[DFT (LDA)] Pd9CdIn2 in P-3m1: energy of formation = -0.4 eV per atom
[BEEF-vdW] Zr4GaSi in I422: volume = 20 Å³ per atom
[OFR2] Mo2SiGe in #65: density of states within about 0.2 eV of the Fermi level = 0.820 states/eV per atom, mean Fermi velocity = 5.302 10⁵ m/s
[DFT (LDA)] AlYSc2O6 in #148 (remark: doubtful): hole mass (harmonic mean over directions) = 1.477 m_e
[DFT-HSE06] LuCuO2 in R-3m: energy of formation = -2.5 eV per atom
[rVV10] MnCd2I6 in #162: largest spin moment on one atom = 4.518 μB
[r²SCAN+rVV10] BaPt2B2C in I4/mmm: energy of formation = -0.5 eV per atom
[rSCAN] Cu3Co2Pt in #187 (remark: doubtful: it includes the strain energy of another functional's geometry): energy of formation = 0.1 eV per atom
[DFT-HSE06] TiTa in Imma: volume = 18 Å³ per atom
[DFT-r2SCAN] VLaO4 in #50: bulk modulus = 131 GPa [measured: VLaO4 (P21/c): bulk modulus = 106 GPa (equation of state)]
[DFT-PBEsol] Y3NiIn2Al3 in P-62m: lowest optical phonon at the zone centre (negative if imaginary) = 101.3 cm⁻¹, resistivity from phonons at 300 K (in the basal plane) = 24.90 μΩ cm, resistivity from phonons at 300 K (along c) = 54.87 μΩ cm, electron-phonon coupling constant λ = 0.187, electrons' mean free path at 300 K = 10.52 nm
[DFT-PBEsol] Hg2BeMgTe4 in #121: bulk modulus = 44 GPa
[DFT-PBEsol] CdSrBaAs2 in #36, -1% biaxial strain parallel to (001): computed smallest direct gap = 0.570 eV
[DFT-r2SCAN] AlGa2BN4 in #111: volume = 10 Å³ per atom
[DFT-r2SCAN] LaLi2NaP2 in #164: energy of formation = -1.1 eV per atom
[PET-MAD-S 1.6 (machine-learned potential)] CuLaSb in #187: shear modulus (Hill average) = 35.58 GPa, Young's modulus (Hill average) = 91.65 GPa, Poisson's ratio (Hill average) = 0.288, longitudinal speed of sound in a polycrystal = 4.056 km/s, transverse speed of sound in a polycrystal = 2.213 km/s, elastic Debye temperature = 252.3 K